Compound; Symmetry; System; Theory; Calculated bandgap energy [eV]; measured
MgZn2Te3; P3m1; at 2 GPa; DFT (PBE); 1.4; -
Ga2InSb2As; P3m1; at 6 GPa; GW (G₀W₀@PBE); 0.9; -
TaNbCN; Cm, no. 8; Cm-ordered, unlike-pair fraction 62%; PW91; 0.0; -
ordered Li4Si0.5Ge0.5O4; Amm2, no. 38; uniaxial strain ε = +0.5% along [010]; hybrid DFT (HSE06); 6.3; -
BaSnN2C2S2Cl2; Pm, no. 6; (001) in-plane biaxial strain of +1.6%, no out-of-plane cell relaxation; DFT (PBEsol); 2.5; -
NbW2CN2; C2, no. 5; +1.5% shear, axes [100] and [010]; DFT (PBEsol); 0.0; -
MnSe2; Pnma, no. 62; lattice fixed to that of MnS2; DFT (PBE); 0.0; -
TiSi; Cmmm, no. 65; +2% strain along the [100] axis, no transverse cell relaxation; rSCAN; 0.0; unstrained TiSi (Pnma): band gap 0 eV (metallic, no gap)
3C-SiC; F-43m; +1.5% uniaxial strain along [110]; GW (G₀W₀@PBE); 2.1; unstrained SiC (cubic 3C zincblende, F-43m): band gap 2.4 eV
TaN; P6_3mc, no. 186; -; HSE06+SOC; 0.0; TaN (ε, hexagonal, P-62m): band gap 0 eV (a metal, no gap)
GaAlNP; P3m1, no. 156; under biaxial strain of -2% in the (0001) plane; DFT (LDA); 0.0; -
MgZn2O3; Cmc2_1, no. 36; uniaxial strain ε = +1.6% along [010]; HSE06@PBE; 3.0; MgZn2O3 (alloy, P63mc): band gap 3.99 eV (film, optical transmission)